Calculated properties

Crystal  Symmetry  Case  Functional  Remark  Computed bandgap [eV]  measured
tungsten manganese aluminum boride WMn2AlB4  Pmmm  -  PBEsol+DMFT  -  0.00  -
Cu3As  Pm-3m  -  GW (G₀W₀@r2SCAN)  -  1.10  -
Sc3CoGa3Ge2  P-62m  +1.5% uniaxial strain along [1-100], other dimensions held  HSE12s  -  0.00  -
cesium rhodium fluoride Cs3RhF6  C2/m  -  HSE  -  4.67  -
Cs2CrClBr5  I4mm  -  rev-vdW-DF2+U  -  0.00  -
manganese phosphide Mn3P  I-4  -  GGA-PBEsol  -  0.00  band gap 0 eV (a metal, no gap)
strontium hafnium platinum oxide Sr2HfPtO6  Fm-3m  at 2.5 gigapascals  WC  -  2.04  -
barium mercury phosphide Ba2HgP2  Cmc2_1  -  HSE  -  0.99  -
Cd5HgS3TeSe2  Cm  ε_biax = -2.4% in the (001) plane  B1WC  -  0.92  -
HfSiGe2O8  C2/m  -  r²SCAN  -  3.13  -
CaPdAu intermetallic  Imma  in the CaPdCu lattice  HISS  -  0.00  -
InAl7N2P6  Pmm2  +1.2% uniaxial strain along [010]  GGA-PBEsol  -  0.00  -
C5H11NO5  Cc  at 4 gigapascals  DD-r2SCANH  -  9.19  -
C6H12N2PdS4  P-1  -  HSE06+D3  -  3.43  -
GePS  C2/m  -  vdW-DF-cx  -  0.00  -
Na2LiWO3H3  R3  -  HSE  -  4.71  -
FeC4O4  Ibam  -  r2SCAN0  -  4.20  -
indium selenide In4Se3  Pnnm  -  GGA-PBEsol  -  0.00  band gap 0.65 eV
Hf2ZrTiSe8  P2  -1.6% biaxial strain in the (100) plane  rev-vdW-DF2  -  0.00  -
Ca3MgZn3 intermetallic  Imm2  -  GGA-PBEsol  -  0.00  -
calcium platinum oxide Ca2PtO4  Cmmm  -  WC  -  1.32  -
C2H10N2O5  P21212  +1.6% biaxial strain in the (100) plane  HSE06+D3  -  5.14  -
UNiBi2 intermetallic  P4/nmm  -  AM05  not the ground state  0.00  -
Ta5Mo3  P4/mmm  -  WC  -  0.00  -